Task: estimate the optB88-vdW result for Ge₄SSe₄Sn (C2/m).
Answer: volume 24.1 Å³ per atom

Task: estimate the r2SCAN+rVV10 result for C₁₁Pb (P6̄m2).
Answer: density of states within about 0.4 eV of the Fermi level 0.094 states/eV per atom

Q: What does GW (G0W0@PBE) give for BeO (F4̄3m) (under biaxial strain of +1.6% in the (111) plane)?
A: The calculated smallest direct gap is 9.685 eV.
As measured, unstrained BeO (wurtzite, P63mc) has a band gap of 10.5 eV (approximate value).

Task: estimate the DFT-LDA result for BGaPSb (P3m1).
Answer: bulk modulus 97 GPa

Task: estimate the PET-OMat-S (machine-learned potential) result for Sc2InAlN4 (Cm) (at 5 GPa).
Answer: volume 10.9 Å³ per atom

Task: estimate the PBE+D3(BJ) result for MgO₂Sn (P2₁/m) (under biaxial strain of -1% in the (001) plane).
Answer: volume 15.9 Å³ per atom

Q: What does GGA-PBEsol give for a 2D form of PtSe₂ (uniaxially strained in-plane by +1%, normal to a shortest lattice vector)?
A: The energy relative to the unstrained cell is 0.786 meV/atom and the uniaxial stress, positive in tension is 0.718 N/m.

Task: estimate the DFT-LDA result for Mg₅S₃SeTe (Imm2) (remark: doubtful).
Answer: hole mass (harmonic mean over directions) 0.609 m_e

Task: estimate the GGA-PBEsol result for Ga3AlSbPAs2 (Pm) (-0.75% biaxial strain in the (001) plane).
Answer: energy relative to the unstrained cell 1.312 meV/atom and mean in-plane stress, positive in tension -1.108 GPa

Q: What does GGA-PBEsol give for ordered Ta₀.₅Nb₀.₅N (Cm) (remark: without LO-TO splitting)?
A: The highest zone-center phonon is 610 cm⁻¹.

Q: What does PBEsol0 give for Ge₂Sc₂Te₅ (P3̄m1) (uniaxial strain ∥ [11̄00]: +3%, transverse dimensions constant)?
A: The calculated band gap is 1.61 eV.

Q: What does SevenNet-l3i5 (machine-learned potential) give for Ga₂InO₆Sc (R3)?
A: The formation energy is -2.14 eV per atom.

Task: estimate the PBE0@PBE result for AlBN₂ (P3̄m1) (P = 0.5 GPa).
Answer: calculated band gap 4.15 eV

Task: estimate the r²SCAN result for a sheet of SnHfSSe3.
Answer: ionization energy 6.29 eV

Q: What does PET-OMat-S (machine-learned potential) give for cubic AlLaO₃ (Pm3̄m) (uniaxially strained by -1.6% along [111])?
A: The volume is 11.0 Å³ per atom.
As measured, unstrained AlLaO3 (Pm-3m) has a volume of 11.11 Å³/atom (diffraction).

Task: estimate the r²SCAN result for rhombohedral Sb (R3̄m).
Answer: volume 31.4 Å³ per atom
In the lab, it shows a volume of 30.14 Å³/atom (diffraction).